First-principles data

At the r²SCAN, from the optical spectrum level, hexagonal NaBaTl₇ (P6̄m2) (wavelength: 633, thickness: 10) shows a free-carrier plasma energy of 3.09 eV.

According to r²SCAN, orthorhombic La₂Ge₂NH (Amm2) has a cell volume per atom of 20.5 Å^3/atom.

According to r²SCAN, La2Cu2In (P4/mbm) has a cell volume per atom of 24.3 Å^3/atom. In experiments on it, the volume is 24.39 Å³/atom (diffraction).

According to linear response in PBEsol, cubic ScMgRu₂ (Fm3̄m) has an electron-phonon coupling constant of 0.57.

At the evGW0 level, β-LiGaO₂ shows a theoretical energy band gap of 6.54 eV. Measurements on it find a band gap of 5.6 eV (powder, optical band gap).

According to HSE06, Cs2CO3 (P21/c) has a theoretical energy band gap of 5.08 eV.

According to r²SCAN+D4, averaged at 300 K, monoclinic AsTeI (P2₁/m) has a direction-averaged hole mass of 0.84 m₀.

According to HSE06, monoclinic Sn(SeO₃)₂ (P2₁/c) has a theoretical smallest direct band-gap energy Eg,dir of 5.25 eV.

At the r²SCAN level, rhombohedral K₂Pb₂O₃ (R32) shows an average electron effective mass of 0.57 m₀.

At the isotropic Eliashberg theory in PBEsol level, cubic LiCuAl₂ (Fm3̄m) shows an isotropic Eliashberg Tc of 0.0 K.

According to r²SCAN, YNbB4 (P6/mmm) has a phonon-limited resistivity along the most conductive direction at 300 K of 7.00 μΩ cm, a ratio of the largest to the smallest principal resistivity of 2.10, a r2SCAN electron-phonon resistivity at 77 K in the Ziman approximation of 0.46 μΩ cm, a phonon-limited temperature coefficient of resistivity α (r2SCAN, 300 K) of 0.515 % per K, a Drude relaxation time at 300 K (r2SCAN) of 28.1 fs and an unscreened plasma frequency ωp from the r²SCAN functional of 4.53 eV.

According to r²SCAN, rhombohedral LiSi₆S (R3̄m) has a magnetic moment of 0.00 μB per atom.

At the r²SCAN+rVV10 level, trigonal LiCrSn₂Se₆ (P3̄1m) shows a cell volume per atom of 23.9 Å^3/atom.

At the LDA level, hexagonal WRu₂B₅ (P6̄m2) shows a R(58.4 nm) from TDDFT of 41.1 %, a R(30.4 nm) from TDDFT of 0.86 %, an attenuation length at a wavelength of 58.4 nm from time-dependent DFT of 5.7 nm and an attenuation length at a wavelength of 30.4 nm from time-dependent DFT of 24.3 nm.

According to HSE06, orthorhombic In₂PO₂N (Cmc2₁) has a theoretical smallest direct band-gap energy Eg,dir of 1.26 eV.

At the r²SCAN level, trigonal Sr₂Cu₂Ga (P3̄m1) shows a theoretical energy band gap of 0.00 eV.